Calculated properties

BLYP predicts that the (11-20) surface of Pb4SnS2Te3 (R-3m) (8.8 Å film) has an electron affinity of 3.37 eV.
DFT (PBEsol) predicts that the (11-20) surface of Ga2InAsSb2 (P3m1) (6.5 Å film) has a surface energy of 0.49 J/m².
DFT (PBEsol) gives the (010) facet of palladium nickel germanide PdNiGe2 (P21/m) (3.5 Å thick film) a work function of 4.87 eV.
RPBE predicts that L10 NiCu (remark: doubtful: the average over energy may be far from the value at the Fermi level itself, and can even change the other way) has a density of states within about 0.4 eV of the Fermi level of 1.208 states/eV per atom.
DFT (PBE) predicts that a neutral O vacancy (3-fold site) in M'-YTaO4 (P2/c) (24-atom cell, from the pure elements) (remark: doubtful: it includes the strain energy of another functional's geometry) has a defect formation energy of 6.38 eV.
DFT (PBEsol) gives intermetallic MoCo (P4/mmm) a calculated band gap of 0.00 eV.
r2SCAN meta-GGA gives the (0001) facet of titanium oxide Ti2O3 (R-3c) (11.5 Å thick film) a calculated band gap of 0.00 eV. Experimentally, bulk Ti2O3 (corundum, R-3c) has a band gap of 0.2 eV (approximate, semiconducting phase below 390 K).
MACE-MPA-0+D3(BJ) (machine-learned potential) predicts that Al4As3P (P-43m) has a shear modulus (Hill average) of 37.41 GPa, a Young's modulus (Hill average) of 98.98 GPa, a highest zone-centre vibration of the computed cell of 385.0 cm⁻¹, an energy of mixing from AlP and AlAs in the F-43m structure of 5.061 meV/atom, a Poisson's ratio (Hill average) of 0.323 and a Vickers hardness (empirical estimate) of 5.649 GPa.
PBEsol+D3(BJ) predicts that rocksalt ZnO has a volume of 9.4 Å³ per atom. As measured, ZnO (P63mc) has a volume of 11.90 Å³/atom (293 K, diffraction).
HSE06 hybrid DFT predicts that a freestanding sheet of MgP2SnS6 has an electron affinity of 3.49 eV.
DFT (PBEsol) gives the (11-20) surface of HfZrCN (R3m) (8.1 Å film) a surface energy of 3.33 J/m².
DFT (PBEsol) gives the (11-20) facet of SnSiGe2 (P3m1) (H-capped slab of thickness 8.2 Å) a distance between the film's outermost nuclei other than H of 6.302 Å and a shortest distance between two atoms other than H of 2.406 Å.
PET-OMat-S (machine-learned potential) predicts that the (010) facet of zirconium titanium nitride ZrTi2N3 (Immm) (8.7 Å thick film) has a surface energy of 1.10 J/m².
PET-MAD-S 1.6 (machine-learned potential) gives the (110) surface of HfCd (P4/nmm) (6.4 Å film) a surface energy of 1.67 J/m².
DFT (PBE) predicts that a Pb substitutional on Sn in Hf2CSn MAX phase (12.5% Pb substitution) (remark: doubtful) has a density of states within about 0.4 eV of the Fermi level of 0.369 states/eV per atom.
DFT (PBEsol) predicts that ZnCd3Te4 (P-43m) has a volume of 32.3 Å³ per atom.
DFT (PBEsol) gives neutral Ta on the Li site (site 2 of 2) in lithium tantalum niobium oxide Li2TaNbO6 (R3) (cell size N_atoms = 40) (remark: doubtful) a largest spin moment on one atom of 0.261 μB.
LAK gives the (0001) facet of low quartz (SiO2) (7.3 Å thick film) an electron affinity of 4.48 eV. As measured, SiO2 (amorphous) has an electron affinity of 0.9 eV (300 K, approximate).
rev-vdW-DF2 gives CrSBr (Pmmn) an energy of formation of -0.90 eV per atom.
rev-vdW-DF2 predicts that a sheet of NiClI (R3m) (1 layer) has an energy of formation of -0.46 eV per atom.
DFT (PBE) gives the (11-20) facet of CuPt-ordered InAlP2 (8.1 Å thick film) a surface energy of 0.67 J/m².
DFT (PBE) gives Hg4SnGeSe8 (C2) an energy of formation of -0.25 eV per atom.
PW91 gives the (100) facet of titanium iridium silicide TiIrSi2 (Pmn21) (5.9 Å thick film) a density of states within about 0.2 eV of the Fermi level of 0.628 states/eV per atom.
SevenNet-l3i5 (machine-learned potential) predicts that LiNbS3 (R-3) has an elastic constant C44 of 11.33 GPa, a Poisson's ratio (Hill average) of 0.313, a longitudinal speed of sound in a polycrystal of 4.170 km/s, a transverse speed of sound in a polycrystal of 2.177 km/s and an elastic Debye temperature of 266.3 K.